First-principles data

We ran HSE06 on the rubidium silver gold telluride Rb2AgAuTe2 (P2/m, no. 10) and found that its computed band-gap energy is 1.8 eV.
We ran r2SCAN on the Ta-Mn-Ir compound TaMn6Ir6 (Cmmm, no. 65) and found that its stabilisation energy of non-collinear magnetic order with respect to the lowest-energy collinear order is 49.1 meV per magnetic atom, its frozen-geometry noncollinear (NCL) energy gain is 40.9 meV per magnetic atom, its stabilisation energy of non-coplanar magnetic order with respect to the lowest-energy planar or collinear order is 0.0 meV per magnetic atom, its energy lowering from the trial's own spin structure to the most stable one found, whether collinear or non-collinear is 49.1 meV per magnetic atom and its E_FM − E_min (minimum over collinear and non-collinear orders) is 437 meV per magnetic atom.
We ran HSE06 on TlBS3 (P21/c, no. 14) and found that its computed minimum direct energy gap is 2.80 eV.
We ran r2SCAN on MgFeO3 (R3) and found that its largest local moment is 3.57 μ_B, its magnetization is 0.00 T and its ferromagnetic stabilization energy relative to the lowest competing magnetic order is -58.8 meV per magnetic atom.
We ran r2SCAN+U on the manganese scandium aluminum oxide MnScAlO4 (R3m, no. 160) and found that its magnetisation with non-collinear order allowed is 0.00 T and its net magnetisation per magnetic atom with non-collinear spins allowed is 0.00 μ_B.
When MgB4N4 (P-3m1, no. 164) is calculated with PBE, the computed minimum direct energy gap is 3.20 eV.
When Mg(SO3F)2·4H2O (C2/m, no. 12) is calculated with r2SCAN+rVV10, the computed band-gap energy is 6.1 eV.
We ran r2SCAN on the barium calcium aluminum silicide Ba2CaAl3Si3 (P-62m, no. 189) and found that its ρ is 3.37 g/cm^3, its E_compound − E_competing phases is 31 meV/atom, its cohesive energy per atom is 3.87 eV atom⁻¹ and its DOS at the Fermi level is 0.46 per eV per atom.
When the strontium calcium neptunium nitride Sr2CaNpN4 (Fmm2, no. 42) is calculated with r2SCAN, the atomic volume is 16 Å³ per atom.
We ran r2SCAN on NbO (niobium monoxide) (Pm-3m, no. 221) (element: Li) and found that its average Li insertion potential is 0.17 V.
We ran r2SCAN on the neodymium chromium sulfide NdCrS3 (Pnma, no. 62) (remark: 4f moments left out) and found that its magnetization M is 0.0 Bohr magnetons per atom.
We ran r2SCAN+U+rVV10 on the potassium molybdenum chloride KMoCl3 (C2/m, no. 12) and found that its atomic volume is 27 Å³ per atom.
When the rubidium cobalt vanadium chloride Rb2CoVCl6 (Pnnm, no. 58) is calculated with r2SCAN, the magnetization M is 0.0 Bohr magnetons per atom.
When Bi2NbO5Cl (P4mm) is calculated with HSE06, the computed minimum direct energy gap is 3.64 eV.
When AgAuCl4 (silver tetrachloroaurate) (P21/c, no. 14) is calculated with rev-vdW-DF2, the E_form is -0.5 eV atom⁻¹.
When the potassium manganese oxide KMn5O10 (P-1, no. 2) is calculated with r2SCAN+U, the ρ is 3.31 g/cm^3.
When the zirconium cobalt silicide ZrCo3Si6 (Cmcm, no. 63) (non-spin-polarized) is calculated with PBE, the atomic volume is 14 Å³ per atom.
When the potassium silver indium fluoride K2AgInF6 (Fm-3m, no. 225) is calculated with r2SCAN, the magnetization M is 0.0 Bohr magnetons per atom.
When CdMnOF2 (Cc) is calculated with r2SCAN+U, the atomic volume is 13 Å³ per atom.
When Fe2GeO4F (C2/c) is calculated with r2SCAN+U, the ρ is 4.43 g/cm^3 and the E_compound − E_competing phases is 69 meV/atom.
We ran r2SCAN on the chromium rhenium oxide Cr2ReO6 (P-31m, no. 162) and found that its largest local moment is 2.31 μ_B, its magnetization is 0.13 T, its magnitude of the spin polarization at the Fermi level is 100 % and its ferromagnetic stabilization energy relative to the lowest competing magnetic order is -82.1 meV per magnetic atom. Measurements on Cr2ReO6 (P42/mnm) find an ordered moment of 1.63 μB (for Cr, 2 K, neutron powder diffraction).
When Rb4PdC16Cl6 (Cm, no. 8) is calculated with r2SCAN+rVV10, the B_0 is 58 GPa.
We ran r2SCAN on the praseodymium zinc germanide Pr2Zn6Ge3 (P-62m, no. 189) and found that its atomic volume is 19 Å³ per atom. When it is measured, the volume is 18.90 Å³/atom (diffraction).
We ran r2SCAN on the cesium tungsten bromide Cs3W2Br9 (R3m, no. 160) and found that its E_form is -1.2 eV atom⁻¹.